DFT results

Calculations on the (10-10) surface of Mg3N2 [P63/mmc] (9.0 Å film) with HSE06 yield a theoretical VBM–CBM gap of 1.24 eV. Experimentally, bulk Mg3N2 (Ia-3) has a band gap of 2.8 eV.
With r²SCAN, we obtain for TiGaAl (001) [I4_1/amd, #141] (6.0 Å film) a theoretical VBM–CBM gap of 0.00 eV.
With EV93, we obtain for Sr4Ag (010) [Fdd2, #43] (7.5 Å film) a theoretical VBM–CBM gap of 0.00 eV.
Calculations on NaGdSe2 (11-20) [R-3m, #166] (4.1 Å film) with HSEsol yield a theoretical VBM–CBM gap of 3.38 eV.
Calculations on ScPd5Ag2 (100) [I4/mmm, #139] (6.0 Å film) with WC yield a theoretical VBM–CBM gap of 0.00 eV.
With HISS+SOC, we obtain for IrRhNi2 (100) [I-4m2, #119] (3.6 Å film) a theoretical VBM–CBM gap of 0.00 eV.
Calculations on a (100) film of Y2HfGa2 (about 14 Å thick (on the ordered crystal's own axes)) with HSE03 yield a theoretical VBM–CBM gap of 0.00 eV.
With N12-SX, we obtain for the (11-20) surface of FrPbCO3F [P-6m2] (8.1 Å film) (remark: doubtful: the cells may differ in a second way, such as a distortion that only some of them made, so their differences needn't come from the stated change) a theoretical VBM–CBM gap of 4.81 eV.
Calculations on In3Ga2P5 [C2] with HSE06@PBE yield a theoretical VBM–CBM gap of 1.71 eV.
With HSE06, we obtain for TaRh2Al (110) [P4/mmm, #123] (4.1 Å film) a theoretical VBM–CBM gap of 0.00 eV.
Calculations on Sc3Zn4Al2 (010) [C2/m, #12] (4.3 Å film) with HSE06 yield a theoretical VBM–CBM gap of 0.00 eV.
With HISS, we obtain for Au2CuSn3 (11-20) [P6_322, #182] (11.1 Å film) a theoretical VBM–CBM gap of 0.00 eV.
With HSE03, we obtain for Ba2Ca3Ag2 [C2/m, #12] a theoretical VBM–CBM gap of 0.00 eV.
Calculations on RbInBiH [P3m1] with mTASK yield a theoretical VBM–CBM gap of 0.73 eV.
With r²SCAN, we obtain for Fe4Co4Ni5 (100) [I4/m, #87] (8.9 Å film) a theoretical VBM–CBM gap of 0.00 eV.
With r²SCAN, we obtain for the (010) surface of Pd2Se3 [Pbcn] (9.8 Å film) a theoretical VBM–CBM gap of 0.00 eV.
Calculations on the (11-20) surface of Ba6Pd2Zn [P-31m] (11.8 Å film) with HISS yield a theoretical VBM–CBM gap of 0.00 eV.
Calculations on MgGa2SiN4 (100) [I-42m, #121] (6.8 Å film) with HSE06 yield a theoretical VBM–CBM gap of 0.71 eV.
Calculations on double perovskite Ba2CaTeO6 with HSE06 yield a theoretical VBM–CBM gap of 5.35 eV.
With HSE06, we obtain for a (100)-oriented slab of CaFe2SiP (about 8 Å thick, with Y for the outermost Ca) a theoretical VBM–CBM gap of 0.00 eV.
With HSEsol, we obtain for MgHgZnTe3 (010) [Cm, #8] (8.9 Å film) a theoretical VBM–CBM gap of 2.27 eV.
Calculations on WSSe [Pm] with HISS yield a theoretical VBM–CBM gap of 1.55 eV. Experimentally, WSSe (P3m1) has an optical gap of 1.84 eV (film, 1 layer, photoluminescence band centre).
With HSEsol, we obtain for Y4RhNi [C2/c, #15] a theoretical VBM–CBM gap of 0.00 eV.
With WC, we obtain for MgZn2N2 (11-20) [P-3m1, #164] (8.3 Å film) (remark: doubtful: the gap is so narrow that the bands may be crossed or inverted) a theoretical VBM–CBM gap of 0.14 eV.
With HISS, we obtain for Pd2NiAu (10-10) [R-3m, #166] (4.8 Å film) a theoretical VBM–CBM gap of 0.00 eV.
Calculations on CoNi2Zn (100) [I4/mmm, #139] (7.1 Å film) with r²SCAN yield a theoretical VBM–CBM gap of 0.00 eV.
Calculations on Ca4PdAu2Ag (11-20) [R-3m, #166] (12.6 Å film) with HSE06 yield a theoretical VBM–CBM gap of 0.00 eV.
Calculations on Li2Mg2BiAs [P-4m2, #115] with r²SCAN yield a theoretical VBM–CBM gap of 1.01 eV.
With HISS, we obtain for Sr2CuGa (11-20) [R3m, #160] (8.7 Å film) a theoretical VBM–CBM gap of 0.00 eV.
Calculations on a (110)-oriented slab of thorium monoantimonide (ThSb) (about 11 Å thick) with HISS yield a theoretical VBM–CBM gap of 0.00 eV.
Calculations on the (110) surface of LaTeO4F [C2/m] (11.8 Å film) with HSE06 yield a theoretical VBM–CBM gap of 5.16 eV.
Calculations on a 2D form of TiGeTe6 [C2/m, #12] (1 layer) with HSE06+D3(BJ) yield a theoretical VBM–CBM gap of 0.81 eV.